Calculated properties

PBEsol+DMFT predicts that Y2PdZn (P4/mmm) has a computed band gap of 0.00 eV.

rVV10 gives IrPbTe4 (P2/m) a formation energy of -0.14 eV per atom.

revTPSS predicts that MoCr2Ge (Ama2) (at p = 6 GPa) has a density of states within about 0.2 eV of the Fermi level of 0.684 states/eV per atom.

WC predicts that PbCu2O3 (Cmmm) (in the unit cell of CaCu2O3) has a computed band gap of 0.00 eV.

r2SCAN gives BaLu2PdO5 (P4/mbm) a formation energy of -2.96 eV per atom.

PET-OMat-S (machine-learned potential) gives Ir3Co4Ag (Cm) a volume of 13.2 Å³ per atom.

r2SCAN+rVV10 gives SnGeSSe (P21/m) a shortest distance from Ge to its first shell of neighbours of 2.430 Å and a longest distance from Ge to its first shell of neighbours of 2.586 Å.

r2SCAN predicts that Ti2FeCu9 (P4/mmm) (in the unit cell of Ti2FeNi9) (remark: doubtful) has a net magnetic moment of 0.46 μB per atom.

HSE06 predicts that BaZn2O3 (Immm) has a bulk modulus of 125 GPa.

r2SCAN predicts that Fe2Te3 (R-3) has a net magnetic moment of 0.93 μB per atom.

PBEsol gives Cs2AgAuCl6 (I4/mmm) (+0.8% [001] uniaxial strain) a lattice constant a of 7.188 Å, a lattice constant c of 11.07 Å, a density of 4.547 g/cm³, a mean distance to the nearest neighbour of 2.598 Å, a shortest distance from Cl to its first shell of neighbours of 2.330 Å and a longest distance from Cl to its first shell of neighbours of 2.365 Å. Experiment gives unstrained Cs2AgAuCl6 (K7_6, I4/mmm) a = 7.39, c = 11.03 Å.

r2SCAN gives MgCdBe2Te4 (P3m1) a formation energy of -0.55 eV per atom.

MACE-MPA-0 (machine-learned potential) gives pre-perovskite PbTiO3 a volume of 15.4 Å³ per atom. Measurements on it find a volume of 14.65 Å³/atom (293 K, diffraction).

HSE06 predicts that CrI3 (Pm-3m) has a net magnetic moment of 0.75 μB per atom. Measurements on CrI3 (hexagonal) find a saturation moment per atom of 0.775 μB.

r2SCAN+D3(BJ) predicts that Sr2TeCl2 (R-3m) has a hole mass (harmonic mean over directions) of 0.728 m_e, a shear modulus (Hill average) of 9.84 GPa, a Young's modulus (Hill average) of 25.20 GPa, an elastic constant C11 of 53.98 GPa and an elastic constant C12 of 15.55 GPa.

PBEsol predicts that W4Al3 (I4/mmm) has a volume of 15.3 Å³ per atom.

PET-OMat-S+D3(BJ) (machine-learned potential) gives Ca4BiTe2Br (Cccm) a shear modulus (Hill average) of 23.35 GPa, a Young's modulus (Hill average) of 58.11 GPa, a highest zone-centre vibration of the computed cell of 223.7 cm⁻¹, an energy relative to the I4/mmm order of 17.58 meV/atom, a Poisson's ratio (Hill average) of 0.244 and a longitudinal speed of sound in a polycrystal of 3.829 km/s.

r2SCAN gives Ba2HfFeO6 (Fm-3m) (remark: doubtful) an elastic constant C11 of 154.6 GPa, an elastic constant C12 of 167.4 GPa and an elastic constant C44 of 108.1 GPa.

MACE-MPA-0+D3(BJ) (machine-learned potential) predicts that Cu2CdGeTe4 (I-4) has an elastic constant C44 of 20.12 GPa, a Poisson's ratio (Hill average) of 0.369, a longitudinal speed of sound in a polycrystal of 3.329 km/s, a transverse speed of sound in a polycrystal of 1.519 km/s and an elastic Debye temperature of 166.9 K.

LDA predicts that NiCuAl4 (C2/m) has a formation energy of -0.21 eV per atom.

optB88-vdW predicts that W8Pt (I4/mmm) (at p = 16 GPa) has a computed band gap of 0.00 eV.

SevenNet-0 (machine-learned potential) gives PbZnTe2 (R-3m) (remark: without LO-TO splitting) a highest zone-center phonon frequency of 110 cm⁻¹.

SOGGA predicts that Sn7Ge7Si2 (P3m1) (-2% biaxial strain in the (10-10) plane) has a computed band gap of 0.00 eV.

r2SCAN+D3(BJ) predicts that C4H5BrClN3 (P-1) (+3% biaxial strain in the (001) plane) (remark: doubtful) has a mean electron effective mass of 3.41 electron masses.

PBEsol predicts that Ta3SiC (Cmcm) has a bulk modulus of 255 GPa.

SevenNet-0 (machine-learned potential) gives In8As7Sb (P-4m2) ((001) biaxial strain, ε = +3.6%) a volume of 31.4 Å³ per atom.

PBEsol gives Ti2CuAl4 (R-3m) (in the unit cell of Pt2CuAl4) a density of states within about 0.2 eV of the Fermi level of 0.555 states/eV per atom.

MACE-MPA-0 (machine-learned potential) predicts that ZrCdAl2 (P4/mmm) (remark: without LO-TO splitting) has a highest zone-center phonon frequency of 269 cm⁻¹.

MACE-MPA-0 (machine-learned potential) predicts that TaCoNiAl5 (Pmm2) has a shear modulus (Hill average) of 70.04 GPa, a Young's modulus (Hill average) of 181.3 GPa, a Poisson's ratio (Hill average) of 0.294, a longitudinal speed of sound in a polycrystal of 6.102 km/s, a transverse speed of sound in a polycrystal of 3.294 km/s and an elastic Debye temperature of 454.9 K.

PBEsol gives Ta3Pb (I-42m) a bulk modulus of 153 GPa.

r2SCAN gives InGa3AlSb5 (Cm) (remark: doubtful: the gap is so narrow that the bands may be inverted) a hole mass (harmonic mean over directions) of 0.066 m_e.

SevenNet-0 (machine-learned potential) predicts that TiNi2Au (P4/mmm) has a shear modulus (Hill average) of 43.95 GPa, a Young's modulus (Hill average) of 120.3 GPa, an elastic constant C11 of 211.7 GPa, an elastic constant C12 of 127.8 GPa, an elastic constant C13 of 130.2 GPa and an elastic constant C33 of 174.9 GPa.